{"formula": "η-TiNi3", "sg": "P63/mmc", "xc": "DFT-PBEsol", "lattice constant a [Å]": 5.033, "lattice constant c [Å]": 8.211, "experiment": "a = 5.1, c = 8.31 Å (D0_24)"}
{"formula": "Pb4(BO3)2(SO4)", "sg": "P21/c", "xc": "vdW-DF-cx", "computed least direct gap [eV]": 3.18, "experiment": "band gap 4.03 eV (monoclinic)"}
{"formula": "La3CuO2S3", "sg": "Pnma", "xc": "r2SCAN+D4", "computed band gap [eV]": 1.22}
{"formula": "BaCoF4", "sg": "Cmc21", "xc": "PBE+D3", "lattice constant a [Å]": 4.216, "lattice constant b [Å]": 14.695, "lattice constant c [Å]": 5.871, "experiment": "a = 4.21 Å (on the paper's own axes)"}
{"formula": "SnNb2O6", "sg": "C2/c", "case": "on the r2SCAN structure", "xc": "HISS", "computed band gap [eV]": 2.81, "experiment": "band gap 2.4 eV"}
{"formula": "α-cobalt(II) iodide", "case": "at the r2SCAN+U+rVV10 geometry", "xc": "G₀W₀@HSE06", "computed least direct gap [eV]": 3.59}
{"formula": "scheelite-type PbWO4", "sg": "I41/a", "xc": "PBE+U", "volume [Å³ per atom]": 15.7, "experiment": "volume 15.04 Å³/atom (290 K, diffraction)"}
{"formula": "CsCl-type YMg", "xc": "HSEsol", "volume [Å³ per atom]": 27.1, "experiment": "volume 27.20 Å³/atom (diffraction)"}
{"formula": "tetragonal zinc phosphide", "xc": "PBE0", "computed band gap [eV]": 1.78, "experiment": "band gap 1.5 eV (300 K, direct)"}
{"formula": "cervantite (antimony tetroxide)", "xc": "BLYP", "volume [Å³ per atom]": 14.2, "experiment": "volume 12.90 Å³/atom (diffraction)"}
{"formula": "orthorhombic perovskite samarium scandate", "case": "single point on the r2SCAN geometry", "xc": "HISS", "remark": "4f levels left out", "computed least direct gap [eV]": 7.16, "experiment": "SmScO3 (Pnma): band gap 5.55 eV (film, ellipsometry)"}
{"formula": "galena (lead sulfide)", "xc": "r2SCAN0", "lattice constant a [Å]": 5.956, "experiment": "a = 5.94 Å (cubic)"}
{"formula": "Li2GeO3", "sg": "Cmc21", "xc": "r2SCAN+rVV10", "remark": "without LO-TO splitting", "top optical phonon [cm⁻¹]": 813}
{"formula": "Li2EuGeS4", "sg": "I-42m", "xc": "BLYP", "lattice constant a [Å]": 6.593, "lattice constant c [Å]": 8.147, "experiment": "a = 6.545, c = 7.696 Å (tetragonal, 173 K)"}
{"formula": "Zn2MoO4(SeO3)", "sg": "P21", "xc": "vdW-DF3-opt2", "energy of formation [eV per atom]": -1.60}
{"formula": "type-a potassium copper fluoride", "xc": "BLYP", "remark": "in its own antiferromagnetic order", "net moment [μB per atom]": 0.00}